Compound & Space group & System & Method & Atomic volume [Å³/atom] & observed \\
\hline
AuSbAs$_{2}$ & I$\bar{4}$2d & - & DFT (r2SCAN) & 27 & - \\
ordered GaP$_{0.8}$As$_{0.2}$ & I$\bar{4}$ & - & DFT (r2SCAN) & 21 & - \\
Ta$_{2}$GeB & P6$_{3}$/mmc & - & DFT (PBEsol) & 14 & - \\
ordered CsPbBr$_{0.5}$Cl$_{2.5}$ & Cm & - & hybrid DFT (HSE06) & 36 & - \\
cubic Ca$_{2}$Sn & Fm$\bar{3}$m & - & DFT (PBEsol) & 35 & - \\
TaSi & Pnma & - & DFT (PBEsol) & 15 & - \\
NbZn$_{2}$Ga & P4/mmm & - & DFT (r2SCAN) & 15 & - \\
corundum-type In$_{2}$S$_{3}$ & - & -1% isotropic strain within the (11$\bar{2}$0) plane & DFT (PBEsol) & 22 & unstrained In2S3 (R-3c): volume 21.83 Å³/atom (diffraction) \\
Sr3CaSe8 & P2 & - & PET-MAD-S 1.6+D3(BJ) (machine-learned potential) & 28 & - \\
Cd$_{2}$SeO & P$\bar{4}$m2 & - & DFT (r2SCAN) & 22 & - \\
ordered Pd$_{3}$In$_{1.5}$Ga$_{0.5}$Hf & Cmmm & - & HSE12s & 17 & - \\
PdPbBr$_{6}$ & R$\bar{3}$m & - & DFT (PBEsol) & 33 & - \\